First-principles data

r²SCAN run on gadolinium ytterbium thallium nitride Gd3Yb3Tl2N (R3m, rhombohedral) finished: density = 10.11 g/cm³, energy above competing phases = 43 meV/atom, cohesive energy = 3.69 eV/atom, states at Fermi level = 0.87 per eV per atom
GGA-PBE run on Sc2TeO6 (P4_2/mnm, tetragonal) finished: density = 4.76 g/cm³, energy above competing phases = 12 meV/atom, cohesive energy = 5.69 eV/atom
r2SCAN+rVV10 run on SnGeS2 (P21/c) finished: volume = 22.9 Å³/atom
r2SCAN+rVV10 run on magnesium manganese telluride MgMn3Te4 (Pmma, orthorhombic) finished: largest atomic moment = 4.38 μB, lead of parallel spins over the best other order = -138 meV per magnetic atom
r2SCAN+U run on iron aluminum oxide FeAl3O6 (R-3, rhombohedral) finished: bulk modulus = 245 GPa
r²SCAN run on magnesium iridium silicide MgIrSi (Pnma, orthorhombic) finished: net moment = 0.00 μB/atom
r2SCAN+rVV10 run on thallium chromium telluride TlCrTe2 (P-3m1, trigonal) finished: shear modulus = 22 GPa, Young's modulus = 57 GPa
r²SCAN run on elpasolite CeNaCs2F6 finished: energy of formation = -3.53 eV/atom
r²SCAN run on Ag3SCl (Pm-3m, cubic) finished: energy above competing phases = 90 meV/atom
r²SCAN run on intermetallic Ba2Pd12In5 (R-3m, rhombohedral) finished: energy of formation = -0.48 eV/atom
r²SCAN run on yttrium bismuth oxide YBiO4 (P2/c, monoclinic) finished: shear modulus = 43 GPa, Young's modulus = 116 GPa
r²SCAN run on potassium nickel fluoride KNiF2 (P4/mmm, tetragonal) finished: density = 3.81 g/cm³, energy above competing phases = 338 meV/atom, cohesive energy = 3.87 eV/atom
GGA-PBE run on vanadium oxide VO2 (Pnma, orthorhombic) finished: volume = 13.2 Å³/atom; vs lab value: volume = 11.21 Å³/atom (diffraction)
GGA-PBE run on calcium yttrium hydride CaY3H6 (P-3m1, trigonal) finished: energy of formation = -0.61 eV/atom
HSE run on intermetallic RaCa5Bi4 (P-3m1, trigonal) finished: computed band gap = 1.27 eV
r2SCAN+U run on K2FeSiO4 (I-4) finished: energy of formation = -2.31 eV/atom